[GGA-PBEsol] brunogeierite (Fe2GeO4): mean atomic volume = 10.4 Å^3/atom [lab value: volume = 10.63 Å³/atom (diffraction)]